HSE06 gives Ge1 Hf3 O8 [Pmmm] (remark: doubtful: two programs disagree under PBEsol; without LO-TO splitting) a highest phonon wavenumber at q = 0 (without LO–TO splitting) of 864 cm⁻¹.
SevenNet-0 (machine-learned potential) gives Co2 Ni1 Pd1 Zr2 [C2/m] a Hill shear modulus of 42.13 GPa, a Hill Young's modulus EH of 116.9 GPa, a Poisson's ratio (Voigt–Reuss–Hill average) of 0.387, a polycrystalline longitudinal sound velocity of 5.114 km s⁻¹, a S-wave velocity of the polycrystalline material of 2.194 km s⁻¹ and an elastic Debye temperature θD of 301.2 K.
r2SCAN predicts that Al2B2N2SbAs [Cm] (on the lattice of Ga2B2N2SbAs) has a D(E) averaged from about 0.2 eV below to about 0.2 eV above EF of 0.035 states/eV per atom.
PBEsol gives K1 O3 Ta1 [R3̄] a frequency of the lowest Γ-point optical mode (negative values denote imaginary frequencies) of 94.82 cm⁻¹.
revTPSS predicts that Ni1 P1 Rh1 [P4/nmm] has a formation energy per atom of -0.71 eV per atom.
PBEsol gives Ba2 Bi1 K2 Sb1 [P4̄m2] (periodic 2/2 multilayer) a volume per atom of 45.9 A^3/atom.
Experimentally, PtCu3 (Pm-3m) has a band gap of 0 eV (ordered L1_2, metallic, no gap). HSEsol predicts that Cu3Au-type PtCu₃ has a computed band gap of 0.00 eV.
r2SCAN gives Cr1 Mo3 Ta1 Zr1 [R3m] a frequency of the lowest Γ-point optical mode (negative values denote imaginary frequencies) of 129.9 cm⁻¹.
HSE06 predicts that Al5N2SbP2 [Cm] (remark: doubtful: it includes the strain energy of another functional's geometry) has a formation energy per atom of -0.67 eV per atom.
rVV10 predicts that Ca3GeO5 [P-43m] has a volume per atom of 14.8 A^3/atom.
HSE06 predicts that Te1 V3 [Pm3̄m] has a D(E) averaged from about 0.2 eV below to about 0.2 eV above EF of 0.546 states/eV per atom and a mean Fermi speed of 3.920 10⁵ m/s.
r2SCAN gives ordered HfPtZn₀.₅Hg₀.₅ [C2/m] a formation energy per atom of -0.80 eV per atom.
OFR2 gives Lu1 O4 Ta1 [Cmc2₁] a direction-averaged hole mass mh (harmonic mean) of 1.904 m₀.
PBEsol predicts that Re2 Ti1 V9 [Cmmm] has a polycrystalline longitudinal sound velocity of 5.752 km s⁻¹, a S-wave velocity of the polycrystalline material of 2.574 km s⁻¹ and an elastic Debye temperature θD of 364.5 K.
PET-OMAD-S (machine-learned potential) predicts that Al2 In1 P3 [Immm] has a volume per atom of 17.4 A^3/atom.
rMS-RPBEl gives As6 Hf4 Pb1 Sn1 [I4̄2m] (with the lattice vectors of Hf₄PbGeAs₆) a computed band gap of 0.00 eV.
LDA predicts that Au1 Pd3 [I4/mmm] has a D(E) averaged from about 0.2 eV below to about 0.2 eV above EF of 1.557 states/eV per atom and a mean Fermi speed of 2.501 10⁵ m/s.
PET-OMat-S (machine-learned potential) gives AgAlTe2 [Pmn21] (+1.6% biaxial strain in the (100) plane) (remark: without LO-TO splitting) a highest phonon wavenumber at q = 0 (without LO–TO splitting) of 330 cm⁻¹.
r2SCAN gives ordered In₀.₄Al₀.₆As [Imm2] a formation energy per atom of -0.53 eV per atom.
r2SCAN gives ordered Rb₀.₅Na₀.₅LiSe [P4mm] a formation energy per atom of -1.35 eV per atom.
r2SCAN gives PbSnSSe [P21/m] a lattice constant a of 7.388 Å, a b lattice parameter of 4.248 Å, a c-axis length of 7.475 Å, a density of 6.596 g cm⁻³, an average distance from each atom to its closest neighbor of 2.795 Å and a conventional-cell β of 110.3 deg.
As measured, unstrained PdSe2 (orthorhombic puckered pentagonal layered, Pbca) has a highest zone-centre phonon of 271.5 cm⁻¹ (300 K, Raman). rev-vdW-DF2 gives 1T-PdSe₂ [P3̄m1] (uniaxial strain ∥ [0001]: -1%) (remark: without LO-TO splitting) a highest phonon wavenumber at q = 0 (without LO–TO splitting) of 220 cm⁻¹.
PBEsol gives SnHg4Se4Te [I-4m2] (remark: without LO-TO splitting) a highest phonon wavenumber at q = 0 (without LO–TO splitting) of 163 cm⁻¹.
LDA predicts that Al1 Co1 Ru1 [Cmcm] has a formation energy per atom of -0.17 eV per atom.